DFT results

With r²SCAN, we obtain for AlSb (space group F-43m) (at 2 GPa) a computed smallest direct gap of 2.288 eV. When AlSb (F-43m) at ambient pressure is measured, the smallest direct gap is 2.22 eV (300 K, optical).
With HSE, we obtain for rock-salt calcium selenide (+0.5% strain applied along the [111] axis) a computed smallest direct gap of 4.050 eV. As measured, unstrained CaSe (Fm-3m) has a smallest direct gap of 4.9 eV (at an unstated temperature).
With r²SCAN, we obtain for Al5PBi2Sb2 (space group R3m) (+0.8% biaxial strain in the (0001) plane) a computed smallest direct gap of 0.162 eV.
Calculations on MgBe<sub>2</sub>SeS<sub>2</sub> (space group Cc) (+2.4% uniaxial deformation along [001], cell otherwise fixed) with PBE0-1/3+SOC yield a computed smallest direct gap of 5.263 eV, an energy relative to the unstrained cell of 4.192 meV/atom and a uniaxial stress, positive in tension of 3.110 GPa.